Calculated properties

| formula | space group | system | functional | remark | calculated energy band gap [eV] | measured |
|---|---|---|---|---|---|---|
| Ga2NAs | P3m1 | +0.5% biaxial strain in the (0001) plane | r²SCAN | - | 0.00 | - |
| Li2RaPbSe4 | I-42m | - | HSE06 | - | 1.72 | - |
| YGe2NbO8 | I-4 | with the lattice vectors of ScGe2NbO8 | HSE06 | - | 4.66 | - |
| La4Cr4SeS | C2/m | - | rev-vdW-DF2 | not the ground state; doubtful | 0.00 | - |
| SrAsH | P2_1/m | - | QSGW | - | 1.88 | - |
| Ba2Y2LiAg3 | I4mm | -1.5% uniaxial strain along [001] | HSE06 | - | 0.00 | - |
| Ba3GaO | Pm-3m | with the lattice vectors of Ca3GaO | r²SCAN | - | 0.00 | - |
| CrIr5 | P-62m | - | HSE06 | - | 0.00 | - |
| BeZnI3Br | P1 | - | HSE06+D3 | - | 4.62 | - |
| GaAl2BN4 | I-4 | -1% (001) biaxial strain | HSE06 | - | 4.39 | - |
| Ti2TaCu3 | P2/m | with the lattice vectors of Ti2TaAl3 | HSE12+SOC | - | 0.00 | - |
| Mg2Sc2Cu | I4/mmm | -0.5% uniaxial deformation along [100] | HSE03 | - | 0.00 | - |
| pyrite-type SnO2 | - | [110]–[001] shear strain: +0.75% | HISS | - | 4.08 | unstrained SnO2 (rutile, P42/mnm): band gap 3.8 eV (powder, UV-vis-NIR diffuse reflectance) |
| TiTe2 | P6_3mc | biaxially strained by +4.5% in the (0001) plane, cell otherwise fixed | LDA | - | 0.00 | unstrained TiTe2 (P-3m1): band gap 0 eV (metallic, no gap) |
| Nb3Rh | Pm-3n | - | mBEEF | - | 0.00 | band gap 0 eV (a metal, no gap) |
| MgHg3SeTe2S | Pm | with the lattice vectors of MgCd3SeTe2S | HISS | - | 0.40 | - |